Simulation summary

[PBEsol] ordered SrHf0.5Ti0.5O3 (Amm2), -1% equibiaxial strain in (001): atomic volume = 13 Å^3/atom
[PBEsol] PbGe4Se3Te2 (R3m), -1.2% equibiaxial strain in (0001): atomic volume = 25 Å^3/atom
[PBE+U] La3Cr5SnO14 (P321): atomic volume = 14 Å^3/atom
[PET-OMat-S (machine-learned potential)] CuAu-I ordered In0.5Ga0.5As (P-4m2): atomic volume = 27 Å^3/atom
[r2SCAN+D4] trigonal selenium (P3221) (remark: doubtful: it relaxed to a cell whose proportions differ from the given one's by over 8%): atomic volume = 27 Å^3/atom; vs measured: volume = 26.10 Å³/atom (diffraction)
[BLYP] BCT-zinc(II) oxide: atomic volume = 13 Å^3/atom; vs measured: ZnO (P63mc): volume = 11.80 Å³/atom (diffraction)
[PBEsol] K6S2HCl (C2): atomic volume = 37 Å^3/atom
[LDA] GeSc2Se2Te2 (I-4m2), -2.4% equibiaxial strain in (001): atomic volume = 24 Å^3/atom
[PET-OMAD-S (machine-learned potential)] TiNbC (P3m1): atomic volume = 13 Å^3/atom
[r2SCAN+rVV10] Sr2Pd2In (C2/c): atomic volume = 25 Å^3/atom; vs measured: volume = 25.54 Å³/atom (diffraction)
[PBEsol] Ta5W5N12 (P321): atomic volume = 11 Å^3/atom
[LDA] ordered AlSe0.75S0.25 (P3m1), -0.5% equibiaxial strain in (0001): atomic volume = 23 Å^3/atom
[PBEsol] zinc-blende cadmium(II) oxide: atomic volume = 16 Å^3/atom; vs measured: CdO (Fm-3m): volume = 12.95 Å³/atom (diffraction)
[PET-MAD-S 1.6 (machine-learned potential)] Y3ScP4 (Pm-3m): atomic volume = 22 Å^3/atom
[r2SCAN] In5GaAs6 (P31m): atomic volume = 27 Å^3/atom
[MACE-MPA-0 (machine-learned potential)] ordered NiGe0.25Si0.75 (R3), +1.5% equibiaxial strain in (0001): atomic volume = 12 Å^3/atom
[PBEsol] Pb2TiSnO6 (Pmm2), +2.4% biaxial strain in the (001) plane: atomic volume = 13 Å^3/atom
[PET-MAD-S 1.6 (machine-learned potential)] Ta3AlC2 MAX phase: atomic volume = 13 Å^3/atom; vs measured: volume = 13.32 Å³/atom (293 K, diffraction)
[PBE+D3(BJ)] ordered AlSb0.5P0.5 (R-3m): atomic volume = 19 Å^3/atom
[PET-OMat-S (machine-learned potential)] HfZrSiGeO8 (I-4m2), +1.5% uniaxial strain along [110]: atomic volume = 12 Å^3/atom
[MS2] Ga2CS (R3m), +2% uniaxial strain along [0001]: atomic volume = 17 Å^3/atom
[PBE+D3(BJ)] rock-salt tin arsenide (Fm-3m), at 2 GPa: atomic volume = 23 Å^3/atom
[PBE] ordered Ge0.5Si0.5O2 (Ima2), at 1.5 GPa: atomic volume = 17 Å^3/atom
[PBEsol] MnVP2 (Pmn21): atomic volume = 12 Å^3/atom
[PBEsol] Ti2GaAl (Cmmm), -0.75% uniaxial strain along [010]: atomic volume = 15 Å^3/atom
[SevenNet-l3i5+D3(BJ) (machine-learned potential)] soda niter (sodium nitrate), +1.5% equibiaxial strain in (0001): atomic volume = 13 Å^3/atom; vs measured: unstrained NaNO3 (R-3c): volume = 12.28 Å³/atom (diffraction)
[PET-MAD-S 1.6+D3(BJ) (machine-learned potential)] InGa2Sb3 (P3m1): atomic volume = 30 Å^3/atom
[LDA] BiSbSeTe2 (C2/m), ordering with C2/m symmetry, 67% of pairs unlike: atomic volume = 30 Å^3/atom
[PBEsol] CaMgW2Se8 (I-4): atomic volume = 26 Å^3/atom
[PET-OMat-S (machine-learned potential)] IrCo4Ni2 (Cm): atomic volume = 11 Å^3/atom
[SCAN] TiNb5N6 (Cmmm): atomic volume = 11 Å^3/atom
[MACE-MPA-0 (machine-learned potential)] LaAgHf2O6 (P4/mmm), at 8 GPa: atomic volume = 13 Å^3/atom